First-principles data

Compound, Symmetry, Case, expt., Method, Remark, Result
Ga2Ca2SeS4, P-3m1, -, -, Boltzmann equation in r2SCAN+rVV10, -, "share of the lattice thermal conductivity that is tunnelling between modes at 300 K by the Boltzmann equation in r2SCAN 2.07 %; ratio of the lattice thermal conductivity in r2SCAN with dispersion forces at 300 K in the best direction to that in the worst 6.43; lattice thermal conductivity in its worst direction at 300 K by the Boltzmann equation in r2SCAN 1.65 W/(m K); mean width of the phonons, as a share of their frequency, in r2SCAN with dispersion forces at 300 K 1.4 %; mean lattice thermal conductivity at 300 K by the Boltzmann equation in r2SCAN 7.64 W/(m K)"
AlCo4Mn3, I4/mmm, -, -, r2SCAN, -, shear modulus 126 GPa; Young's modulus 313 GPa
Fe2Co2Ge, R-3m, -, -, r2SCAN, -, shear modulus 89 GPa; Young's modulus 230 GPa
RbSF5, Pnma, -, -, r2SCAN, -, electronic permittivity by r2SCAN 2.14
Mg5TeSe4, I-4m2, -, -, r2SCAN+rVV10, -, net magnetic moment 0.0 μB/atom
OsW2Ta3, P-3m1, spin-orbit: if heavy, -, "Ziman's formula (on r2SCAN's electron-phonon coupling, with PBEsol's spin-orbit correction)", -, "rise of the phonon-limited resistivity with temperature at 300 K in r2SCAN, with any correction for spin-orbit coupling 0.365 % per K"
La3Re2O10, C2/m, -, -, r2SCAN, -, formation energy -2.9 eV/atom
Th4Ce3O14, C2/m, -, -, TASK, -, theoretical band gap 2.3 eV
Ca2AsI, R-3m, -, -, HSE06, -, lattice thermal conductivity in its best direction at 300 K by the Boltzmann equation in HSE06 2.11 W/(m K)
B20 RuGe, P213, -, -, HSE06, -, volume 14 Å³/atom
ZrCuSiAs-type ZnLaAsO, -, -, -, HSE06, -, volume 19 Å³/atom
SnHgAg2Te4, I-42m, -, -, r2SCAN+rVV10, without scattering by electrons, lattice thermal conductivity along a at 300 K by the Boltzmann equation in r2SCAN 0.71 W/(m K); lattice thermal conductivity along b at 300 K by the Boltzmann equation in r2SCAN 0.71 W/(m K); lattice thermal conductivity along c at 300 K by the Boltzmann equation in r2SCAN 0.70 W/(m K); mean lattice thermal conductivity with one isotope of each element at 300 K by the Boltzmann equation in r2SCAN 0.71 W/(m K); lattice thermal conductivity in its best direction at 300 K by the Boltzmann equation in r2SCAN 0.71 W/(m K)
Sc6SbS5, C2/m, -, -, r2SCAN, -, density 4.03 g/cm³; energy above competing phases 66 meV/atom; cohesive energy 5.35 eV/atom; states at Fermi level 0.48 per eV per atom
scheelite-type MoSrO4, I41/a, -, "thermal conductivity 4.04 W/(m K) (in the basal plane, 295 K, quoted from Flournoy and Brixner 1965), thermal conductivity 4.2 W/(m K) (tetragonal, single crystal, along c, 300 K)", r2SCAN, -, lattice thermal conductivity along a at 300 K by the Boltzmann equation in r2SCAN 3.89 W/(m K); lattice thermal conductivity along b at 300 K by the Boltzmann equation in r2SCAN 3.89 W/(m K); lattice thermal conductivity along c at 300 K by the Boltzmann equation in r2SCAN 3.32 W/(m K); free path beyond which half of the heat is carried at 300 K by the Boltzmann equation in r2SCAN 16.6 nm; mean lattice thermal conductivity with one isotope of each element at 300 K by the Boltzmann equation in r2SCAN 3.75 W/(m K); share of the heat-carrying phonons' scattering that is by four-phonon collisions at 300 K by the Boltzmann equation in r2SCAN 7.8 %
Ni2Sc6N (010), P21/c, without spin polarization, -, r2SCAN, -, work function 2.8 eV
SnTi2O6, P-31m, -, -, r2SCAN, without LO-TO splitting, highest zone-center phonon frequency 743 cm-1
AlNaK2As2, Ibam, -, -, r2SCAN+rVV10, -, volume 27 Å³/atom
Fe4NaSb12, Im-3, -, -, r2SCAN, -, net magnetic moment 0.0 μB/atom
Y2RhSi2, C2/m, gap: HSE06, -, "Meep, on r2SCAN", -, mask's difference in best focus between two pitches 6.3 nm; contrast of the mask's dense lines 96.0 %
Mo3La2O12, C2/c, -, -, r2SCAN+U, -, share of the heat-carrying phonons' scattering that is by four-phonon collisions at 300 K by the Boltzmann equation in r2SCAN+U 16.0 %
Al2MgS4, R-3m, -, -, r2SCAN+rVV10, -, density 2.39 g/cm³; energy above competing phases 38 meV/atom; cohesive energy 4.46 eV/atom
Ga3RuCa2 (21-30), P63/mmc, -, -, r2SCAN, -, work function 3.2 eV
Te2O5, P21, -, -, r2SCAN, -, lattice thermal conductivity along a at 300 K by the Boltzmann equation in r2SCAN 6.94 W/(m K); lattice thermal conductivity along b at 300 K by the Boltzmann equation in r2SCAN 9.05 W/(m K); lattice thermal conductivity along c at 300 K by the Boltzmann equation in r2SCAN 3.42 W/(m K); free path beyond which half of the heat is carried at 300 K by the Boltzmann equation in r2SCAN 44.7 nm; mean lattice thermal conductivity with one isotope of each element at 300 K by the Boltzmann equation in r2SCAN 6.40 W/(m K); share of the heat-carrying phonons' scattering that is by four-phonon collisions at 300 K by the Boltzmann equation in r2SCAN 8.6 %
black phosphorus (P), Cmce, -, "volume 19.03 Å³/atom (293 K, diffraction)", r2SCAN, -, volume 21 Å³/atom
CuLaSrSi3, Fmmm, -, -, "r2SCAN, for the best-conducting or the mean polarisation", above a zero of ε1 at 0.74 eV that is too damped to count, energy of the lowest plasmon for the best-conducting or the mean polarisation 13.57 eV
Mo2Er2Si2C, C2/m, -, -, r2SCAN, -, plasma energy in r2SCAN 2.43 eV; resistivity at 300 K of a square wire 8 nm wide in r2SCAN 66.7 μΩ cm; phonon-limited resistivity at 77 K by Ziman's formula in r2SCAN 4.91 μΩ cm; Drude lifetime of the electrons at 300 K in r2SCAN 20.2 fs; rise of the phonon-limited resistivity with temperature at 300 K in r2SCAN 0.395 % per K; ratio of the highest to the lowest resistivity by direction 1.58
Na4Cu3FeO8, R-3m, -, -, r2SCAN, -, formation energy -1.3 eV/atom
ZnCd4Te5, R3m, -, "ZnCd4Te5 (alloy, F-43m): band gap 1.57 eV (300 K, optical transmission cut-on)", HSE06, -, theoretical band gap 1.5 eV
Y2PtSi, Amm2, -, -, r2SCAN, -, bulk modulus 98 GPa
Mg2TeO5, C2/c, -, -, HSE06, -, theoretical least direct gap 4.69 eV; density 4.81 g/cm³; energy above competing phases 10 meV/atom
Zn4B6O13, I-43m, -, -, r2SCAN, -, electronic permittivity by r2SCAN 3.11
Fe2O5Te, P21/c, -, -, r2SCAN+U, -, largest atomic moment 3.95 μB; magnetisation 0.00 T; lead of parallel spins over the best other order -128 meV per magnetic atom